* WCuS₄ (P2/c, monoclinic), external pressure of 6 GPa: r2SCAN+SOC cell volume per atom 16.9 Å3/atom
* Ru₅Mo (Cmmm, orthorhombic), external pressure of 3 GPa: r2SCAN R at 589 nm 70.94 %, RI at 589 nm 3.675, k (589 nm) 5.361, RI at 193 nm 0.754, k (193 nm) 2.643
* Au2CoSn (P4/mmm): r2SCAN cell volume per atom 17.9 Å3/atom
* Hf₃S₄SeTe (P3m1, trigonal), +1.6% biaxial strain in (0001), no Poisson relaxation: r2SCAN+D3(BJ) avg. NN distance r_NN 2.612 Å, minimum first-shell distance around Te 2.863 Å, first-shell Te bond distance (max.) 2.863 Å
* Cr₂KF₇ (Cmmm, orthorhombic), keeping the KTi₂F₇ lattice: PBEsol magnetic moment 0.60 Bohr magnetons per atom
* Ag₃GeF₇ (R3m, rhombohedral), keeping the Ag₃TiF₇ lattice: HSE06+BSE electron–hole binding energy of the lowest direct excitonic state 0.942 eV
* TaNaF₆ (P4₂/mcm, tetragonal): HSE06 unit-cell parameter a 4.957 Å, cell parameter along the c axis 9.369 Å, mass per unit volume 4.587 g cm⁻³, avg. NN distance r_NN 1.962 Å, minimum first-shell distance around Na 2.366 Å, first-shell Na bond distance (max.) 2.366 Å
* C6H6BIO2 (P-1), at 1.5 GPa: rVV10 harmonic mean of the directional hole effective masses 2.582 m_e
* Pt₃Co (Pm3̄m, cubic): PBEsol average DOS within approximately ±0.2 eV of the Fermi level 1.369 states/eV per atom, Fermi-surface average of v_F 3.365 10⁵ m/s, spin polarization P close to the Fermi level -39.89 %, highest spin moment of any atom 1.903 μB, magnetocrystalline anisotropy energy (MAE, easy axis positive) 0.000 meV per atom, magnetocrystalline anisotropy energy per unit volume (positive values favor an easy axis) 0.000 MJ/m³; vs measured: ordered moment = 1.64 μB (for Co, polarized neutron diffraction); Co0.25Pt0.75 (alloy, disordered fcc, Fm-3m): magnetic anisotropy constant = 0.25 MJ/m³ (perpendicular anisotropy energy, (111)-textured 200 Å-class film grown at 200 °C on Pt underlayer)
* Li3UO4 (Pmmm): PBEsol+U+SOC highest spin moment of any atom 0.710 μB, maximum on-site orbital magnetic moment (absolute value) 0.979 μB
* Al₄Cu₂Co (C2/m, monoclinic), +3% biaxial strain in (001), no Poisson relaxation: MACE-MPA-0 (machine-learned potential) strain energy 18.08 meV per atom, half-trace of the in-plane stress tensor (compression negative) 6.553 GPa
* SnPbCd2Br4I4 (P-1), +0.75% biaxial strain in the (100) plane: LDA m_e* 0.33 m_e